The (001) facet of tetragonal NbSn₂ (I4/mmm) (18.5 Å film) was studied in r2SCAN+D3(BJ)-ATM, where its vacuum work function equals 3.98 eV. Within HSE06 hybrid DFT, a neutral H interstitial in In3Ga2Al3N8 (Cmm2) (32-atom cell, from the pure elements) (remark: doubtful: it includes the strain energy of another functional's geometry) is found to have a ΔE_f of 1.93 eV. monoclinic LaY₅Sb₆ (C2/m) was studied in r2SCAN meta-GGA, where its length of lattice vector a equals 7.680 Å, its b lattice parameter equals 13.30 Å, its unit cell dimension c equals 7.682 Å, its mass density equals 5.898 g/cc, its average nearest-neighbor distance ⟨d_NN⟩ equals 3.102 Å and its cell angle beta (conventional cell) equals 109.5 °. Within PET-OMat-S (machine-learned potential), tetragonal Zn₂SnSiAs₄ (I4̄2m) is found to have a bulk modulus B of 59 GPa. A Cl dopant on an O site in rhombohedral ScCuOS (R3̄m) (1 in 8) was studied in HSE06 hybrid DFT (remark: doubtful: it includes the strain energy of another functional's geometry), where its substitution energy E_sub equals 4.65 eV. 1T-PdSe2 (P-3m1) was studied in HSEsol, where its calculated E_gap equals 0.00 eV. Measurements on PdSe2 (layered pentagonal, Pbca) find a band gap of 0.5 eV (optical transmission and reflection). Within DFT (PBEsol), tetragonal SnS₂ (I4₁/amd) is found to have a length of lattice vector a of 7.319 Å and a unit cell dimension c of 10.34 Å. monoclinic Ge₃Si (Pm) was studied in GFN1-xTB (tight binding), where its calculated gap between the highest occupied and lowest unoccupied levels equals 0.000 eV. The (100) surface of InGaAl2P4 (I-42m) (5.6 Å film) was studied in r2SCAN meta-GGA, where its conduction band minimum below the vacuum level equals 4.14 eV. tetragonal HfZrAg₂ (P4mm) was studied in r2SCAN+SOC, where its calculated E_gap equals 0.00 eV. A Zn dopant on a Mo site in rhombohedral MoB₂ (1 in 8) was studied in HSE06 hybrid DFT, where its substitution energy E_sub equals 2.95 eV. Within DFT-LDA, tetragonal CrPd₉Ag₂ (P4/mmm) (remark: not the ground state) is found to have a D(E) averaged from about 0.4 eV below to about 0.4 eV above E_F of 1.149 states/eV per atom, a spin polarisation of the electronic states near the Fermi level of 20.78 % and a maximum site-projected spin moment of 2.447 Bohr magnetons. An Ag dopant on a Ru site in rutile-type RuO₂ (1 in 8) was studied in r2SCAN+rVV10, where its substitution energy E_sub equals 2.97 eV. Within HSE06 hybrid DFT, a neutral interstitial B atom in rhombohedral LaCr₆S₈ (R3̄) (30-atom cell, from the pure elements) (remark: doubtful: it includes the strain energy of another functional's geometry) is found to have a ΔE_f of 3.12 eV. orthorhombic IrCo₅Al₂ (Amm2) was studied in PBEsol+DMFT, where its maximum long-time d-shell magnetic moment in the paramagnetic phase equals 0.695 Bohr magnetons and its max. instantaneous d moment equals 1.559 Bohr magnetons. Within r2SCAN meta-GGA, 2H-NbSe₂ (P6₃/mmc) is found to have a D(E) averaged from about 0.4 eV below to about 0.4 eV above E_F of 0.705 states/eV per atom. A neutral vacant La site (14-fold site) in orthorhombic La₅Co₂Ge (Fmmm) (32-atom cell, from the pure elements) was studied in DFT (PBEsol), where its ΔE_f equals 1.07 eV. A neutral vacant Pt site in orthorhombic RhPtPdSn (Pmmm) (32-atom cell) was studied in N12, where its D(E) averaged from about 0.4 eV below to about 0.4 eV above E_F equals 0.829 states/eV per atom. Li2ZnSi (F-43m) was studied in optPBE-vdW (remark: doubtful: it includes the strain energy of another functional's geometry), where its E_form equals -0.26 eV atom⁻¹. monoclinic La₃CuO₆ (P2/m) was studied in DFT-LDA, where its calculated minimum direct band gap equals 1.054 eV. A neutral interstitial O atom in monoclinic Ta₂W₃MoN₆ (Cm) (36-atom cell) was studied in r2SCAN meta-GGA, where its maximum host-atom displacement Δr_max equals 0.662 Å. Within r2SCAN meta-GGA, the (100) facet of tetragonal SrZnBiSb (I4/mmm) (6.7 Å film) is found to have an average nearest-neighbor distance ⟨d_NN⟩ of 2.968 Å, an extent of the slab's atomic coordinates along the surface normal of 4.938 Å and a minimum interatomic distance of 2.621 Å. Within r2SCAN+rVV10, Re substituting for Se (site 1 of 2) in ε-InSe (P-6m2) (1 in 16) is found to have a length of lattice vector a of 4.032 Å, a unit cell dimension c of 16.14 Å, an average nearest-neighbor distance at the 3-coordinate dopant site of 2.771 Å and a volume change per atom of -3.565 %. Within PET-OMAD-S (machine-learned potential), a neutral vacant Se site (site 3 of 4) in orthorhombic TaW₃Se₈ (Pmm2) (24-atom cell, from the pure elements) (remark: doubtful: it includes the strain energy of another functional's geometry) is found to have a ΔE_f of 3.47 eV.